First-principles data

* MoGe in Pm-3m: DFT-PBEsol V/N 14.8 Å3/atom
* In₂Al₂PAsSb₂ in Cm, monoclinic, -0.5% axial strain in the [100] direction: MACE-MPA-0 (machine-learned potential) V/N 28.4 Å3/atom
* antiferrodistortive TiSrO₃, +2% axial strain in the [100] direction: DFT-PBEsol V/N 11.9 Å3/atom [expt.: unstrained TiSrO3 (I4/mcm): volume = 11.84 Å³/atom (diffraction)]
* VZr₃C₄ in Cmmm, orthorhombic: DFT-r2SCAN V/N 12.0 Å3/atom
* SrSnTe2 in Cm: DFT-r2SCAN V/N 36.4 Å3/atom
* wurtzite CdSe in P6₃mc, hexagonal, -1% axial strain in the [11̄00] direction: MACE-MPA-0+D3(BJ) (machine-learned potential) V/N 28.9 Å3/atom [expt.: unstrained CdSe (P63mc): volume = 28.05 Å³/atom (diffraction)]
* LaIrSiO in P4/nmm: HSEsol V/N 16.0 Å3/atom
* GeSi₃ in P4̄m2, tetragonal, (001) plane strained biaxially by -0.75%: rSCAN V/N 20.5 Å3/atom
* CdRbAsBr₃Cl₃ in P1, triclinic: DFT-HSE06 V/N 34.3 Å3/atom
* Al₂PSb in Pmc2₁, orthorhombic, P = 6 GPa: WC V/N 22.7 Å3/atom
* SnRuMn₂Sc₂ in C2/m, monoclinic: DFT-r2SCAN V/N 17.4 Å3/atom
* AlGa₂As₃ in P3m1, trigonal, P = 4 GPa: DFT-PBEsol V/N 21.6 Å3/atom
* Ni₂ReTi₃ in P4/mmm, tetragonal, -1.5% axial strain in the [100] direction: DFT-r2SCAN V/N 13.9 Å3/atom
* MnCd3Te4 in P-43m: DFT-PBEsol (remark: not the ground state) V/N 33.0 Å3/atom
* WSi₃C₄ in Amm2, orthorhombic, (001) plane strained biaxially by -1.5%: MACE-MPA-0 (machine-learned potential) V/N 11.1 Å3/atom
* PbBaSO₆ in P312, trigonal: r²SCAN+rVV10 V/N 14.5 Å3/atom
* MgPtNiAl in F-43m: DFT-HSE06 V/N 13.8 Å3/atom
* Al₂GaAs₃ in I4̄m2, tetragonal, P = 2 GPa: PET-MAD-S 1.6+D3(BJ) (machine-learned potential) V/N 21.9 Å3/atom
* CaAg2Se2 in P-3m1: DFT (LDA) V/N 21.3 Å3/atom
* Ti3Pt in Pm-3n, -2% biaxial strain in the (111) plane: MS-B86bl V/N 15.6 Å3/atom [expt.: unstrained Ti3Pt (Pm-3n): volume = 15.91 Å³/atom (diffraction)]
* MgHgTe2 in P-4m2: HISS V/N 34.1 Å3/atom
* Zr₂V in P6/mmm, hexagonal: r²SCAN+D3(BJ)-ATM V/N 19.5 Å3/atom
* Cr3Si-type PtNb₃: SG4 V/N 16.8 Å3/atom [expt.: volume = 17.13 Å³/atom (diffraction)]
* Sc₆O in P3̄1m, trigonal: DFT-PBEsol V/N 20.1 Å3/atom
* Ru₄S₃OCl₄ in P3m1, trigonal: r²SCAN+rVV10 (remark: doubtful) V/N 18.1 Å3/atom
* Zr2Te3SeCl4 in Cm: BEEF-vdW V/N 30.4 Å3/atom
* NbY₆O₁₂ in R3̄, rhombohedral: DFT-r2SCAN V/N 13.5 Å3/atom
* Ta2Ge in I4/mcm: DFT-HSE06 V/N 16.7 Å3/atom
* Ca3N2 in P-3m1, -2.4% biaxial strain in the (10-10) plane: r²SCAN+D3(BJ)-ATM V/N 16.6 Å3/atom
* CuY₄La in P4/mmm, tetragonal: HSEsol+SOC V/N 29.3 Å3/atom
* PtCuCaSi₂ in I4̄m2, tetragonal: MACE-MPA-0 (machine-learned potential) V/N 17.0 Å3/atom
* Ti₂N in P6₃/mmc, hexagonal: HSE12s+SOC V/N 12.4 Å3/atom [expt.: Ti2N (I41/amd): volume = 12.58 Å³/atom (diffraction)]